First-principles data

Ca3Pb [Pm-3m]
functional: r2SCAN
remark: doubtful: it includes the strain energy of another functional's geometry
formation energy from the elements: -0.48 eV/atom

Ca2ZnAs2 [I4/mmm]
functional: PBEsol+D3(BJ)
remark: without LO-TO splitting
highest optical phonon frequency at Γ: 345 cm-1

delta-WC, biaxially strained by +2.25% in the (10-10) plane
functional: CHGNet 0.3.0 (machine-learned potential)
strain energy: 11.98 meV/atom
mean in-plane stress (negative in compression): 7.465 GPa

rock-salt ScN [Fm-3m], +2% uniaxial strain along [001]
functional: PET-OMAD-S (machine-learned potential)
strain energy: 4.794 meV/atom
uniaxial stress (tension positive): 6.647 GPa

1T-PdTe2, -4.5% uniaxial strain parallel to [11-20]
functional: PBEsol
cell length a: 4.048 angstrom
cell length c: 5.169 angstrom
calculated density: 8.463 g/cm3
average nearest-neighbor distance ⟨dNN⟩: 2.687 angstrom
shortest Te nearest-neighbour distance: 2.687 angstrom
distance from Te to its farthest first-shell neighbor: 2.692 angstrom
experiment: unstrained PdTe2 (Cd(OH)2 (C6) type, P-3m1): density = 8.33 g/cm³ (single crystal, pycnometry); unstrained PdTe2 (CdI2 type (C6), P-3m1): a = 4.03, c = 5.12 Å

rock-salt RbCl [Fm-3m]
functional: PBE
polycrystalline P-wave velocity: 3.025 km s⁻¹
shear sound speed (polycrystalline): 1.694 km s⁻¹
Debye temperature from elastic constants: 167.7 K
experiment: longitudinal speed of sound = 3.07 km/s (298 K), transverse speed of sound = 1.62 km/s (B1, polycrystal), Debye temperature = 165 K

TiSiO4 [F-43m]
functional: PBEsol
polycrystalline shear modulus in the Voigt-Reuss-Hill approximation: 25.56 GPa
Hill-averaged Young's modulus: 71.44 GPa
Poisson's ratio (Hill): 0.397
polycrystalline P-wave velocity: 8.934 km s⁻¹
shear sound speed (polycrystalline): 3.688 km s⁻¹

NaCl-type NaBr
functional: PBE
calculated VBM–CBM gap: 4.05 eV
experiment: band gap = 7.1 eV